First-principles data

* Sr2FeSb2O8 [C2/m, #12]: r2SCAN total magnetic moment per atom 0.0 μ_B/atom
* TiWMoSi6 [Fmm2, #42]: MACE-MPA-0 (machine-learned potential) lowest ω_opt(Γ) (< 0 if imaginary) 137.1 1/cm
* Y2Sc2GaN5 [R3m, #160]: r2SCAN conduction-band effective mass 0.32 m₀
* Zr3Fe6Sn2C [P-3m1]: PBEsol density 8.782 g/cm³, avg. NN distance rNN 2.411 angstrom, unit-cell edge length a 4.284 angstrom, unit cell dimension c 10.21 angstrom, avg. 1NN shell distance (Zr site) 2.548 angstrom
* TiCuAl2 [Imm2, #44], uniaxial [010] strain of +1.5%: PBE (remark: doubtful) uniaxial stress (tension positive) 2.788 GPa
* ordered Mg0.5Cd0.5SnO3 [R3, #146], at 9 GPa: PBE computed Eg (direct) 1.983 eV
* TiPd2Zn [P4/mmm]: PBEsol volume 15 Å³/atom
* HfZrTiO6 [P3m1, #156]: r2SCAN formation energy -3.5 eV/atom
* wurtzite AlP [P6_3mc, #186], uniaxial [1-100] strain of +1%: GFN1-xTB (tight binding) E(ε) − E(0) 0.673 meV atom⁻¹, uniaxial stress (tension positive) 1.002 GPa
* CsI [Pm-3m, #221], in the CsBr lattice: PBE (remark: without LO-TO splitting) maximum zone-center phonon frequency (no LO-TO splitting) 78 1/cm; vs experimental value: unstrained CsI (Pm-3m): highest zone-centre phonon = 63.71 cm⁻¹ (measured phonon dispersion)
* ordered Zr0.5Ti0.5SSe [P3m1, #156], -3% (0001) biaxial strain: PBE+D3(BJ) E(ε) − E(0) 17.89 meV atom⁻¹, average of the two in-plane principal stresses (tension taken as positive) -4.587 GPa
* ordered ScTa0.5Nb0.5O4 [P2, #3], uniaxial [001] strain of -0.75%: r2SCAN volume 12 Å³/atom
* WTa6 [Fmmm, #69]: PET-OMat-S (machine-learned potential) K0 197 GPa
* GeSi2O6 [C2, #5]: MS2 (remark: doubtful) mh* (harmonic average over directions) 3.329 m₀
* SnMoCl4 [P2/m, #10]: WC total magnetic moment per atom 0.4 μ_B/atom
* TbRhSi3 [I4mm, #107], -1.5% (001) biaxial strain: PBE unit-cell edge length a 4.114 angstrom, unit cell dimension c 9.933 angstrom, density 6.838 g/cm³, avg. NN distance rNN 2.478 angstrom, distance from silicon to the closest atom in its first coordination shell 2.340 angstrom, largest Si–ligand distance in the first coordination shell 2.544 angstrom